First-principles data

Compound, Symmetry, System, Theory, Result, expt.
TaZn3, Pm-3m, (221) surface, DFT-r2SCAN, workfunction 4.33 eV, -
MnTiO₃, Pnma, -, DFT-r2SCAN, largest atom-resolved magnetic moment 4.09 μB; volume magnetization μ_0M 0.00 T; E(lowest non-FM order) − E(FM) -33 meV per magnetic atom, "MnTiO3 (R-3): ordered moment = 4.55 μB (powder, for Mn, 4.2 K, neutron diffraction)"